First-principles data

[r2SCAN] A15 Mo3Si (Pm-3n): G-modulus = 140 GPa, Young modulus = 357 GPa; vs lab value: Young's modulus 294.2 GPa (293 K)
[the RPA on formation and cohesion (on r2SCAN's orbitals)] IrSn2 (Fm-3m): RPA cohesive energy = 4.96 eV/atom
[r2SCAN] Ca3P2 (P-3m1), (0001) surface: surface energy = 0.55 J/m²
[r2SCAN] NaCu3Ti4O12 (Im-3): density ρ = 4.98 g/cc, E_hull (compound itself excluded from the hull) = 18 meV/atom, cohesive energy = 5.65 eV/atom
[r2SCAN] Te (P-3m1): density ρ = 6.07 g/cc, cohesive energy = 2.18 eV/atom; vs lab value: Te (P3121): cohesive energy 196.6 kJ/mol (sublimation enthalpy at 298 K); Te (hexagonal (trigonal symmetry), P3121): density 6.24 g/cm³ (298 K)
[r2SCAN+rVV10] GeI2Cl2 (C2/c), (11-1) surface plane: surface energy = 0.09 J/m²
[HSE06] tetragonal TlInSe2 (I4/mcm): calculated direct band gap = 1.10 eV; vs lab value: smallest direct gap 1.36 eV (TlSe type, single crystal, forbidden direct transition fit, optical absorption)
[the RPA on the volume (on r2SCAN's orbitals)] Fe2NiB (I-4): RPA equilibrium volume = 9.91 A^3/atom
[HSE06] delafossite CuGaO2 (R-3m): K_HSE06 = 169.8 GPa, shear modulus (HSE06) = 63 GPa, HSE06 Young's modulus = 169 GPa; vs lab value: bulk modulus 202 GPa (delafossite, powder)
[r2SCAN] Pr2IrSi3 (P6/mmm), (20-21) surface plane: E_vac − EF = 3.73 eV
[r2SCAN+rVV10] Cu2MgSnTe4 (I-4): average volume per atom = 29.6 A^3/atom
[spin-polarised G0W0@r2SCAN] FeTiSbO6 (P42nm): energy separation from the CBM up to the lowest empty d state in one-shot GW on r2SCAN = 0.00 eV
[r2SCANh] Ca5Si2N6 (C2/c): calculated direct band gap = 3.54 eV, density ρ = 3.08 g/cc, E_hull (compound itself excluded from the hull) = -33 meV/atom
[r2SCAN+U] In2V2O7 (C2/m): G-modulus = 47 GPa, Young modulus = 126 GPa
[r2SCAN] Ti2SnO6 (C2/m), (10-1) surface: surface energy = 0.94 J/m²
[r2SCAN+U] Y3VO6 (Ia-3): density ρ = 5.00 g/cc, E_hull (compound itself excluded from the hull) = 96 meV/atom
[r2SCAN] InOF (Fddd): density ρ = 6.57 g/cc, E_hull (compound itself excluded from the hull) = -23 meV/atom, cohesive energy = 4.32 eV/atom; vs lab value: density 6.6 g/cm³
[r2SCAN] ordered Mg0.75Hg0.25Te (P-43m) (remark: the crystal is unstable): energy of decomposition with loss of solid magnesium = 2.05 eV per Mg atom
[r2SCAN+U] Sr5Mn5O13 (P4/m): heat of formation = -2.59 eV/atom
[G0W0@r2SCAN] TaNbO4 (C2/m): calculated difference between the direct and fundamental G0W0 band gaps without excitonic effects = 0.30 eV
[HSE06] Na4Fe3AlO8 (P1): calculated energy gap = 4.75 eV
[rev-vdW-DF2] Ge2Te3 (P-31m): magnetic moment = 0.00 μ_B/atom
[r2SCAN+rVV10] BaGdCl5 (C2/c): density ρ = 4.37 g/cc, E_hull (compound itself excluded from the hull) = -6 meV/atom, cohesive energy = 4.72 eV/atom
[r2SCAN] HfTi2C (Cmmm), (010) surface plane: surface energy = 2.01 J/m²
[r2SCAN+rVV10] SiI2Br (C2/m), (131) surface plane: surface energy = 0.12 J/m²
[r2SCAN] BaSbO3 (Fm-3m): average volume per atom = 15.3 A^3/atom
[HSEsol] CuGeAsSe (R3m): calculated energy gap = 0.00 eV
[r2SCAN] NiAs-type NiBi (P63/mmc): calculated energy gap = 0.00 eV; vs lab value: band gap 0 eV (B8_1, a metal, no gap)
[r2SCAN] Pm2RhSi3 (P6/mmm) (remark: 4f moments left out): magnetic moment = 0.00 μ_B/atom
[r2SCAN+rVV10] Ag3SbSe2S2 (C2): density ρ = 5.70 g/cc, E_hull (compound itself excluded from the hull) = 42 meV/atom, cohesive energy = 3.12 eV/atom
[r2SCAN] Ba3V2O7 (I4/mmm) (remark: the magnetic order is undecided): site magnetic moment (max.) = 0.83 μB, saturation magnetisation μ_0M_s = 0.14 T, magnetic energy difference ΔE = E_other − EFM (lowest-energy other order) = 0.0 meV per magnetic atom
[r2SCAN] ilmenite NaNbO3, (0001) surface plane: ionisation energy = 5.58 eV